First-principles data

When Zn2HfSnO6 [R3, #146] ((11-20)-plane biaxial strain: +0.8%) is calculated with DFT-PBE, the electron effective mass is 0.28 electron masses.
When AgIn [P4/mmm, #123] ((100)-plane biaxial strain: -1%) is calculated with PET-OMat-S (machine-learned potential) (remark: without LO-TO splitting), the highest zone-center phonon is 117 cm⁻¹.
When Au2BiSbS4 [Cc] (+0.5% uniaxial strain along [001]) is calculated with PBEsol+D3 (remark: doubtful: the k-points may have missed a band edge, or a crossing of bands), the computed band gap is 1.23 eV.
When NaCl-type thallium monobromide is calculated with DFT-PBEsol, the shear modulus (Hill average) is 7.38 GPa, the Young's modulus (Hill average) is 19.82 GPa, the elastic constant C11 is 49.01 GPa, the elastic constant C12 is 7.26 GPa and the elastic constant C44 is 3.02 GPa. Measurements on TlBr (CsCl type, Pm-3m) find a shear modulus of 8.96 GPa (single crystal, 298 K, Hill average of single-crystal constants, ultrasonic pulse). Measurements on TlBr (Pm-3m) find a Young's modulus of 24 GPa.
When L12 Fe3Ni [Pm-3m, #221] ((111)-plane biaxial strain: -3.6%) is calculated with DFT-PBE, the density of states within about 0.2 eV of the Fermi level is 1.444 states/eV per atom, the spin polarisation near the Fermi level is 29.99 % and the largest spin moment on one atom is 1.578 μB.
When alpha-gallium(III) phosphate [P3_121, #152] (P = 4 GPa) is calculated with DFT-PBE, the volume is 12.3 Å³ per atom. When GaPO4 (P3121) at ambient pressure is measured, the volume is 12.74 Å³/atom (293 K, diffraction).
When a nanosheet of SnBi2Te4 (in the GeBi2Te4 lattice) is calculated with DFT-PBEsol, the electron affinity is 4.10 eV.
We ran DFT-PBE on Sn3Ge13 [P3m1] and found that its computed band gap is 0.00 eV.
We ran DFT-PBE on Na2CuCl3 [P-3m1, #164] and found that its computed band gap is 1.76 eV.
We ran DFT (LDA) on SiGe [P6_3/mmc, #194] and found that its bulk modulus is 84 GPa.
We ran RPBE on a nanosheet of boron nitride and found that its mean in-plane Young's modulus of the sheet is 275.1 N/m.
We ran DFT-r2SCAN on Al2CO [F-43m] (remark: doubtful: it includes the strain energy of another functional's geometry) and found that its formation energy is -1.28 eV per atom.
When Zr3N2O3 [Cmc2_1, #36] ((001)-plane biaxial strain: +1.5%) is calculated with DFT-PBEsol, the longest distance from Zr to its first shell of neighbours is 2.465 Å and the strain normal to the (001) plane is -1.100 %.
We ran DFT-r2SCAN on Ru3CN2 [Amm2, #38] and found that its volume is 10.7 Å³ per atom.
When MgCdSTe [P3m1, #156] ((0001)-plane biaxial strain: +3%) is calculated with PET-OMAD-S (machine-learned potential), the lowest optical phonon at the zone centre (negative if imaginary) is 38.59 cm⁻¹.
When Sr2ZnTeO6 [C2/m, #12] is calculated with DFT-PBEsol, the computed band gap is 1.68 eV. When it is measured, the band gap is 4.14 eV (powder, 298 K, diffuse reflectance).